First-principles data

- spinel Hf3N4: r²SCAN optical permittivity ε_opt 8.00, phonon contribution to the static permittivity 43.6, index of refraction 2.83, linear birefringence 0.000, normal-incidence reflectivity from ε∞ 0.228, electronic polarizability αe 15.4 Å³ per formula unit
- orthorhombic NaZnSiO4H (No. 19): HSE06 optical permittivity ε_opt 2.52, index of refraction 1.59, linear birefringence 0.027, normal-incidence reflectivity from ε∞ 0.052, electronic polarizability αe 7.39 Å³ per formula unit
- monoclinic ZrTl2S3 (No. 11): r²SCAN and r²SCAN+rVV10 optical permittivity ε_opt 8.53, phonon contribution to the static permittivity 18.6, index of refraction 2.92, linear birefringence 0.079, normal-incidence reflectivity from ε∞ 0.240, electronic polarizability αe 25.9 Å³ per formula unit
- Ca2LaNbO6 (R3): r²SCAN optical permittivity ε_opt 4.15, phonon contribution to the static permittivity 17.0, index of refraction 2.04, linear birefringence 0.050, normal-incidence reflectivity from ε∞ 0.117, electronic polarizability αe 17.6 Å³ per formula unit
- monoclinic Na3CoCO7P (No. 4): HSE06 optical permittivity ε_opt 2.49, index of refraction 1.58, linear birefringence 0.061, normal-incidence reflectivity from ε∞ 0.050, electronic polarizability αe 11.9 Å³ per formula unit
- monoclinic BiCaO3 (No. 14): HSE06 optical permittivity ε_opt 5.63, index of refraction 2.37, linear birefringence 0.107, normal-incidence reflectivity from ε∞ 0.166, electronic polarizability αe 10.4 Å³ per formula unit
- Cu2GaCrO4 (P-3m1): HSE06 optical permittivity ε_opt 5.20, index of refraction 2.28, linear birefringence 0.260, normal-incidence reflectivity from ε∞ 0.152, electronic polarizability αe 12.1 Å³ per formula unit
- orthorhombic Ag2GeTe3 (No. 36): r²SCAN and r²SCAN+rVV10 optical permittivity ε_opt 13.6, phonon contribution to the static permittivity 1.97, index of refraction 3.69, linear birefringence 0.399, normal-incidence reflectivity from ε∞ 0.329, electronic polarizability αe 35.6 Å³ per formula unit
- rhombohedral InLiCs2Cl6 (No. 166): r²SCAN and r²SCAN+rVV10 optical permittivity ε_opt 2.92, phonon contribution to the static permittivity 4.70, index of refraction 1.71, linear birefringence 0.005, normal-incidence reflectivity from ε∞ 0.068, electronic polarizability αe 25.4 Å³ per formula unit
- rhombohedral Sr6CaZrB6O18 (No. 148): HSE06 optical permittivity ε_opt 2.95, index of refraction 1.72, linear birefringence 0.025, normal-incidence reflectivity from ε∞ 0.070, electronic polarizability αe 38.4 Å³ per formula unit
- orthorhombic InLaBa2S5 (No. 36): HSE06 optical permittivity ε_opt 5.23, index of refraction 2.29, linear birefringence 0.070, normal-incidence reflectivity from ε∞ 0.153, electronic polarizability αe 34.6 Å³ per formula unit
- triclinic AgP15 (No. 2): HSE06 optical permittivity ε_opt 9.12, index of refraction 3.02, linear birefringence 0.625, normal-incidence reflectivity from ε∞ 0.253, electronic polarizability αe 56.6 Å³ per formula unit
- orthorhombic CdAs (No. 61): r²SCAN optical permittivity ε_opt 17.8, phonon contribution to the static permittivity 10.4, index of refraction 4.22, linear birefringence 0.137, normal-incidence reflectivity from ε∞ 0.381, electronic polarizability αe 9.71 Å³ per formula unit
- monoclinic VSi2O6 (No. 15): r²SCAN+U and HSE06 (remark: has imaginary modes) optical permittivity ε_opt 3.53, index of refraction 1.88, linear birefringence 0.110, normal-incidence reflectivity from ε∞ 0.093, electronic polarizability αe 11.2 Å³ per formula unit, highest polar LO phonon frequency 1218 1/cm
- monoclinic Zr2P2O12Se (No. 9): HSE06 optical permittivity ε_opt 2.73, index of refraction 1.65, linear birefringence 0.025, normal-incidence reflectivity from ε∞ 0.060, electronic polarizability αe 23.5 Å³ per formula unit
- Mg2CdO3 (P-3m1): HSE06 optical permittivity ε_opt 3.64, index of refraction 1.91, linear birefringence 0.017, normal-incidence reflectivity from ε∞ 0.098, electronic polarizability αe 7.08 Å³ per formula unit
- CoSb2F12 (P-1): HSE06 optical permittivity ε_opt 2.19, index of refraction 1.48, linear birefringence 0.005, normal-incidence reflectivity from ε∞ 0.037, electronic polarizability αe 13.0 Å³ per formula unit
- monoclinic Mn3As2O8 (No. 14): r²SCAN+U and HSE06 optical permittivity ε_opt 3.19, phonon contribution to the static permittivity 9.32, index of refraction 1.79, linear birefringence 0.038, normal-incidence reflectivity from ε∞ 0.080, electronic polarizability αe 17.1 Å³ per formula unit
- tetragonal Ga2MgSiN4 (No. 121): r²SCAN optical permittivity ε_opt 4.78, phonon contribution to the static permittivity 4.24, index of refraction 2.19, linear birefringence 0.016, normal-incidence reflectivity from ε∞ 0.139, electronic polarizability αe 11.7 Å³ per formula unit
- ScPSe3S (P-1): HSE06 optical permittivity ε_opt 6.11, index of refraction 2.47, linear birefringence 0.485, normal-incidence reflectivity from ε∞ 0.180, electronic polarizability αe 22.3 Å³ per formula unit
- CaAg(SeO3)2 (C2/c): HSE06 optical permittivity ε_opt 3.84, index of refraction 1.96, linear birefringence 0.464, normal-incidence reflectivity from ε∞ 0.105, electronic polarizability αe 17.7 Å³ per formula unit
- Mn2SiS4 olivine: r²SCAN and HSE06 optical permittivity ε_opt 5.65, phonon contribution to the static permittivity 6.20, index of refraction 2.38, linear birefringence 0.105, normal-incidence reflectivity from ε∞ 0.166, electronic polarizability αe 20.0 Å³ per formula unit
- orthorhombic Fe3Sr2O3S2 (No. 55): HSE06 optical permittivity ε_opt 5.36, index of refraction 2.31, linear birefringence 0.035, normal-incidence reflectivity from ε∞ 0.157, electronic polarizability αe 21.0 Å³ per formula unit
- M-fergusonite TaDyO4: HSE06 optical permittivity ε_opt 4.10, index of refraction 2.03, linear birefringence 0.109, normal-incidence reflectivity from ε∞ 0.115, electronic polarizability αe 8.90 Å³ per formula unit [experiment: TaDyO4 (M'-type fergusonite, P2/a, P2/c): electronic permittivity 4.66 (ceramic, 300 K, infrared reflectivity fit)]
- monoclinic AgOCN (No. 11): r²SCAN and r²SCAN+rVV10 optical permittivity ε_opt 3.47, phonon contribution to the static permittivity 3.54, index of refraction 1.86, linear birefringence 0.345, normal-incidence reflectivity from ε∞ 0.091, electronic polarizability αe 6.03 Å³ per formula unit
- orthorhombic Ru2Ba5O10 (No. 20): r²SCAN and HSE06 optical permittivity ε_opt 4.54, phonon contribution to the static permittivity 16.4, index of refraction 2.13, linear birefringence 0.143, normal-incidence reflectivity from ε∞ 0.130, electronic polarizability αe 35.8 Å³ per formula unit
- orthorhombic Bi2ZnCa2 (No. 36): r²SCAN and r²SCAN+rVV10 optical permittivity ε_opt 14.4, phonon contribution to the static permittivity 8.90, index of refraction 3.79, linear birefringence 0.067, normal-incidence reflectivity from ε∞ 0.340, electronic polarizability αe 28.4 Å³ per formula unit
- tetragonal Al4SrSb2O12 (No. 87): HSE06 optical permittivity ε_opt 3.18, index of refraction 1.78, linear birefringence 0.048, normal-incidence reflectivity from ε∞ 0.079, electronic polarizability αe 21.1 Å³ per formula unit
- tetragonal SnF2: HSE06 optical permittivity ε_opt 3.13, index of refraction 1.77, linear birefringence 0.011, normal-incidence reflectivity from ε∞ 0.077, electronic polarizability αe 5.44 Å³ per formula unit
- wurtzite AlSb (No. 186): r²SCAN and r²SCAN+rVV10 optical permittivity ε_opt 10.0, phonon contribution to the static permittivity 1.28, index of refraction 3.16, linear birefringence 0.069, normal-incidence reflectivity from ε∞ 0.270, electronic polarizability αe 10.4 Å³ per formula unit [experiment: AlSb (F-43m): electronic permittivity 10.2 (optical dielectric constant), refractive index 3.4 (approximate)]
- monoclinic TiCrAgS4 (No. 8): r²SCAN and PBEsol+U optical permittivity ε_opt 17.0, phonon contribution to the static permittivity 43.9, index of refraction 4.13, linear birefringence 0.875, normal-incidence reflectivity from ε∞ 0.372, electronic polarizability αe 26.6 Å³ per formula unit
- orthorhombic SnO (No. 64): HSE06 optical permittivity ε_opt 6.90, index of refraction 2.63, linear birefringence 0.284, normal-incidence reflectivity from ε∞ 0.201, electronic polarizability αe 5.59 Å³ per formula unit [experiment: SnO (P4/nmm): refractive index 2.78 (at 589 nm)]